Computed values

BaHfSe$_3$ in R$\bar{3}$c / DFT (r2SCAN) / heat of formation: -1.88 eV/atom
titanite-type AlCaO$_5$Ta / DFT (PBEsol) / heat of formation: -3.10 eV/atom
F$_3$GaK in P$\bar{1}$ / SCAN (remark: doubtful: it includes the strain energy of another functional's geometry) / heat of formation: -2.78 eV/atom
Sc$_2$TiZn in P4/mmm / BLYP (remark: doubtful: it includes the strain energy of another functional's geometry) / heat of formation: -0.15 eV/atom
Mo8SiGe3 in P422 / MACE-MPA-0 (machine-learned potential) / heat of formation: -0.07 eV/atom
Hg3Zn2Se5 in R3m / DFT (LDA) (remark: doubtful: it includes the strain energy of another functional's geometry) / heat of formation: -0.32 eV/atom
K2PbI4 in C2/m / DFT (r2SCAN) / heat of formation: -1.42 eV/atom
AgBeCuGeSe$_4$ in I$\bar{4}$ / DFT (PBEsol) / heat of formation: -0.29 eV/atom
CsMg2Cd2As3 in P4mm / DFT (r2SCAN) / heat of formation: -0.60 eV/atom
Cs$_2$HgI in Cmcm / DFT (PBEsol) / heat of formation: -0.94 eV/atom
Ag$_3$I$_4$Li in I$\bar{4}$2m / DFT (PBEsol) / heat of formation: -0.61 eV/atom
CuTi$_2$W in Fm$\bar{3}$m / PET-OMat-S (machine-learned potential) / heat of formation: -0.02 eV/atom
BaCuAgVS4 in C2 / DFT (LDA) (remark: doubtful: it includes the strain energy of another functional's geometry) / heat of formation: -0.92 eV/atom
Ge$_2$In$_2$S$_5$ in P$\bar{3}$m1 / hybrid DFT (HSE06) (remark: doubtful: it includes the strain energy of another functional's geometry) / heat of formation: -0.39 eV/atom
BIn$_3$N$_2$P$_2$ in P$\bar{4}$m2 / hybrid DFT (HSE06) / heat of formation: 0.07 eV/atom
C$_2$NbTa$_2$ in C2/c / DFT (PBEsol) / heat of formation: -0.65 eV/atom
NbRu$_3$ in I4/mmm / r2SCAN+SOC / heat of formation: -0.09 eV/atom
SSe$_3$WZr in P3m1 / TM (remark: doubtful: it includes the strain energy of another functional's geometry) / heat of formation: -0.93 eV/atom
HgPb$_2$S$_3$ in C2/m / hybrid DFT (HSE06) / heat of formation: -0.41 eV/atom
AsInO$_3$ in R3m / TM / heat of formation: -1.46 eV/atom
Cl$_4$CsKPd in Pmmm / BEEF-vdW / heat of formation: -1.52 eV/atom
BaCu$_4$Pt in P$\bar{6}$m2 / hybrid DFT (HSE06) / heat of formation: -0.21 eV/atom
NbPd$_2$Ta in P4mm / PET-MAD-S 1.6 (machine-learned potential) / heat of formation: -0.36 eV/atom
AuGaMn in P6$_3$/mmc / MS-PBEl (remark: doubtful: it includes the strain energy of another functional's geometry) / heat of formation: -0.29 eV/atom
CoFeMoSi in F$\bar{4}$3m / hybrid DFT (HSE06) / heat of formation: -0.01 eV/atom
Ba2ScBiO6 in Fm-3m / r2SCAN+rVV10 / heat of formation: -2.76 eV/atom
MgPt6Pd in Fm-3m / DFT (PBEsol) / heat of formation: -0.33 eV/atom
famatinite-type As$_4$GaIn$_3$ / DFT (LDA) / heat of formation: -0.23 eV/atom
CrRuTaV in P4mm / DFT (LDA) (remark: doubtful: it includes the strain energy of another functional's geometry) / heat of formation: -0.21 eV/atom
InSbSc$_2$Te$_6$ in Cm / HSE06+D3(BJ) (remark: doubtful: it includes the strain energy of another functional's geometry) / heat of formation: -0.81 eV/atom
CsRbCaCl4 in I4mm / AM05 / heat of formation: -2.14 eV/atom
InPd in P6$_3$/mmc / DFT (r2SCAN) / heat of formation: -0.50 eV/atom; vs expt.: InPd (Pm-3m): formation enthalpy -122.8 kJ/mol (powder, 320 K, liquid-tin solution calorimetry)